Calculated properties

At the r2SCAN meta-GGA level, Sr4Ga6O12S (I-43m) shows an atomic volume of 18.7 A^3/atom.

According to rev-vdW-DF2, CaNi2Sb2O4Se2 (I4/mmm) (under uniaxial strain of -2.4% in the [110] direction) has an atomic volume of 16.2 A^3/atom.

According to r2SCAN meta-GGA, NiAg5In4 (C2/m) has an atomic volume of 20.5 A^3/atom.

At the SevenNet-0 (machine-learned potential) level, scotlandite (lead(II) sulfite) shows an atomic volume of 15.5 A^3/atom. When it is measured, the volume is 14.77 Å³/atom (diffraction).

According to DFT (PBEsol), Ti6AgAu (Pm-3) has an atomic volume of 16.1 A^3/atom.

According to r2SCAN meta-GGA, Al8PAs3Sb4 (C2) (+1.5% uniaxial strain along [010]) has an atomic volume of 25.8 A^3/atom.

According to PET-OMat-S (machine-learned potential), Pd2AuGa (P42/mmc) has an atomic volume of 15.9 A^3/atom.

According to WC, D022 vanadium trialuminide (biaxial ε∥ = +1%, (110) plane) has an atomic volume of 14.8 A^3/atom.

According to rVV10, HfWSe4 (P2/m) has an atomic volume of 23.2 A^3/atom.

At the DFT (PBEsol) level, TaNi3AlGa (P4mm) shows an atomic volume of 12.5 A^3/atom.

At the DFT (PBEsol) level, Pt2Pd5 (C2/m) shows an atomic volume of 14.6 A^3/atom.

At the DFT (PBEsol) level, Fe4As3PSe4 (P1) (ordered P1 structure with 40% unlike-atom pairs) shows an atomic volume of 15.0 A^3/atom.